{"formula": "copper indium sulfide", "sg": "Fdd2, #43", "case": "I-42d ordered phase", "xc": "r2SCANh", "calculated energy gap [eV]": 1.05, "measured": "CuInS2 (I-42d): band gap = 1.5 eV (optical absorption and thermoreflectance)"}
{"formula": "GaAl5P4Sb2", "sg": "Cm, #8", "case": "using the GaAl5P4As2 cell parameters", "xc": "DFT-LDA", "calculated energy gap [eV]": 0.47}
{"formula": "Sc2FeZn4Ge2", "sg": "I4/mmm", "case": "spins alternating (101) planes", "xc": "HSE06 hybrid DFT", "calculated energy gap [eV]": 0.00}
{"formula": "MgZn3Se4", "sg": "C2/m, #12", "case": "using the MgCd3Se4 cell parameters", "xc": "WC", "calculated energy gap [eV]": 0.76}
{"formula": "Zr3PdNiCuAl3", "sg": "P-6, #174", "case": "(11-20) plane strained biaxially by -0.75%", "xc": "HSEsol+SOC", "calculated energy gap [eV]": 0.00}
{"formula": "BaSr2AlO4F", "sg": "I4/mcm", "xc": "rMS-RPBEl", "calculated energy gap [eV]": 4.98}
{"formula": "NiIr2Ge2", "sg": "P4/mbm", "case": "at 5 GPa", "xc": "GAM", "calculated energy gap [eV]": 0.00}
{"formula": "Be2GeSiAs4", "sg": "P1, #1", "xc": "HSE06 hybrid DFT", "calculated energy gap [eV]": 0.70}
{"formula": "SrCaMg4Al4N8", "sg": "P1, #1", "xc": "HSE06 hybrid DFT", "calculated energy gap [eV]": 3.58}
{"formula": "SrRh4P3", "sg": "P4/mmm, #123", "xc": "HSEsol", "calculated energy gap [eV]": 0.00}
{"formula": "ZrIrSi", "sg": "P2_1/m, #11", "xc": "HISS", "calculated energy gap [eV]": 0.00, "measured": "ZrIrSi (Pnma): band gap = 0 eV (a metal, no gap)"}
{"formula": "Zr2Ti2Ru3N7", "sg": "R3m", "case": "-1% biaxial strain in the (0001) plane", "xc": "HSE06 hybrid DFT", "calculated energy gap [eV]": 0.00}
{"formula": "Co4Rh5Zn", "sg": "P4/mmm, #123", "xc": "BEEF-vdW", "calculated energy gap [eV]": 0.00}
{"formula": "Ag3HfRh8", "sg": "P3m1, #156", "xc": "HSE06 hybrid DFT", "calculated energy gap [eV]": 0.00}
{"formula": "ScCrIr6", "sg": "P4/mmm, #123", "xc": "HSE06 hybrid DFT", "calculated energy gap [eV]": 0.00}
{"formula": "Ag2PdAuSn2", "sg": "P4/nmm, #129", "case": "using the Cu2PdAuSn2 cell parameters", "xc": "HSE06 hybrid DFT", "calculated energy gap [eV]": 0.00}